Simulation summary

GGA-PBEsol run on AlIn3P4 [P-43m], -1% uniaxial strain along [111] (remark: without LO-TO splitting) finished: highest zone-center phonon = 400 cm⁻¹
PET-OMAD-S (machine-learned potential) run on elpasolite Cs₂KAlF₆ (remark: without LO-TO splitting) finished: highest zone-center phonon = 546 cm⁻¹
GGA-PBEsol run on wurtzite BeSe [P6₃mc], [11̄00], [112̄0] shear strain component = +4.5% (remark: without LO-TO splitting) finished: highest zone-center phonon = 565 cm⁻¹; vs observed: BeSe (F-43m): highest zone-centre phonon 501 cm⁻¹ (film, Raman scattering)
GGA-PBEsol run on orthorhombic Ti₃NbC₂N₂ [Pmm2] (remark: without LO-TO splitting) finished: highest zone-center phonon = 587 cm⁻¹
GGA-PBEsol run on TaCo2Al [Fm-3m], -2.25% biaxial strain in the (001) plane (remark: without LO-TO splitting) finished: highest zone-center phonon = 342 cm⁻¹
PET-OMAD-S (machine-learned potential) run on monoclinic ScBiO₃ [Cc], under biaxial strain of -1.5% in the (001) plane (remark: without LO-TO splitting) finished: highest zone-center phonon = 655 cm⁻¹
GGA-PBEsol run on trigonal Sc₂CH₂ [P3̄m1], under biaxial strain of -0.5% in the (0001) plane (remark: without LO-TO splitting) finished: highest zone-center phonon = 1146 cm⁻¹
PET-MAD-S 1.6 (machine-learned potential) run on rhombohedral Ga₃B₂As₄Sb [R3m] (remark: without LO-TO splitting) finished: highest zone-center phonon = 650 cm⁻¹
GGA-PBEsol run on orthorhombic Ga₂AlNP₂ [Imm2], 2 GPa (remark: without LO-TO splitting) finished: highest zone-center phonon = 550 cm⁻¹
PET-OMat-S (machine-learned potential) run on rhombohedral Al₅N₂P₂Sb [R3m], +1.5% [112̄0] uniaxial strain (remark: without LO-TO splitting) finished: highest zone-center phonon = 696 cm⁻¹
PET-OMat-S+D3(BJ) (machine-learned potential) run on rhombohedral CsBiTe₂ [R3m] (remark: without LO-TO splitting) finished: highest zone-center phonon = 129 cm⁻¹
GGA-PBEsol run on HfZrN2O [I4mm] (remark: without LO-TO splitting) finished: highest zone-center phonon = 775 cm⁻¹
HSE06 run on trigonal NiCu₃Ag₂ [P3̄m1], +2% [0001] uniaxial strain (remark: without LO-TO splitting) finished: highest zone-center phonon = 241 cm⁻¹
GGA-PBEsol run on orthorhombic LaBiAl₂O₆ [Imm2], uniaxial strain ∥ [100]: +3%, transverse dimensions constant (remark: without LO-TO splitting) finished: highest zone-center phonon = 703 cm⁻¹
HSE06 run on tetragonal MgScRh [I4mm] (remark: without LO-TO splitting) finished: highest zone-center phonon = 324 cm⁻¹
HISS run on tetragonal IrNiSi₄ [P4/mmm] (remark: without LO-TO splitting) finished: highest zone-center phonon = 451 cm⁻¹
r²SCAN run on CuAu-ordered CuInTe₂ [P4̄m2] (remark: without LO-TO splitting) finished: highest zone-center phonon = 178 cm⁻¹
PET-OMat-S (machine-learned potential) run on trigonal TaCo₂As₂ [P3̄m1], lattice parameters set to TaCo₂P₂ values (remark: without LO-TO splitting) finished: highest zone-center phonon = 391 cm⁻¹
r²SCAN+D3(BJ)-ATM run on tetragonal Li₂CdI₄ [P4̄2m] (remark: without LO-TO splitting) finished: highest zone-center phonon = 311 cm⁻¹
r²SCAN run on monoclinic CsAuSe₃ [C2/c], [001], [010] shear strain component = +1.2% (remark: without LO-TO splitting) finished: highest zone-center phonon = 237 cm⁻¹; vs observed: unstrained CsAuSe3 (C2/c): highest zone-centre phonon 243 cm⁻¹ (powder, far-IR absorption)
r²SCAN run on orthorhombic ordered Si₀.₇₅Ge₀.₂₅O₂ [Pmmm] (remark: without LO-TO splitting) finished: highest zone-center phonon = 946 cm⁻¹
GGA-PBEsol run on tetragonal Cr₂Mn₃Al [P4/mmm] (remark: without LO-TO splitting) finished: highest zone-center phonon = 377 cm⁻¹
GGA-PBEsol run on tetragonal CaPdNiP₂ [I4̄m2], +2.4% [001] uniaxial strain (remark: without LO-TO splitting) finished: highest zone-center phonon = 387 cm⁻¹
HISS+SOC run on Ba2LuPO6 [Fm-3m] (remark: without LO-TO splitting) finished: highest zone-center phonon = 812 cm⁻¹